compound, space group, case, method, remark, result, experiment
LiMoOsIn, F-43m, -, PBEsol, -, minimum optical phonon frequency ω_min at the Γ point (imaginary modes negative) 156.3 cm-1, -
monoclinic WNbS2TeSe, Pm, -, r2SCAN+rVV10, -, average bond length from Se to its 3 closest atoms 2.570 Å; average bond length from Te to its 3 closest atoms 2.758 Å, -
trigonal PbGe2SeTe2, P3m1, -, r2SCAN50, "doubtful: the k-mesh, or the interpolation on it, may be too coarse", "computed direct gap Eg,dir 2.244 eV", -
triclinic Se5S3, P1, at 2 GPa, M05-2X, -, computed electronic band gap 4.79 eV, -
cubic CuInGe, F-43m, -, PBEsol, without LO-TO splitting, highest optical phonon frequency at Γ 172 cm-1, -
cubic MgMn4Sn, F-43m, -, r2SCAN+rVV10, -, volume 13.0 A^3/atom, -
orthorhombic CdP2, Pna21, "-1.5% uniaxial strain along [010], other dimensions held", HSE06, -, "computed direct gap Eg,dir 2.494 eV", "unstrained CdP2 (P43212): band gap = 2.02 eV (single crystal, 293 K)"
orthorhombic BaAu2SnS4, I222, -, PBEsol, -, E_form -0.76 eV per atom, -
hexagonal KLiS, P-6m2, -, optPBE-vdW, -, E_form -1.34 eV per atom, -
orthorhombic Ag4Al, Cmmm, -, GAM, -, mean density of states in a window of roughly ±0.2 eV centred on EF 0.298 states/eV per atom, -
cubic Pd3In, Pm-3m, -, HSE06, -, minimum optical phonon frequency ω_min at the Γ point (imaginary modes negative) 118.2 cm-1, -
trigonal ZnSiN2, P3m1, -, PBEsol, doubtful, εs 10.5, -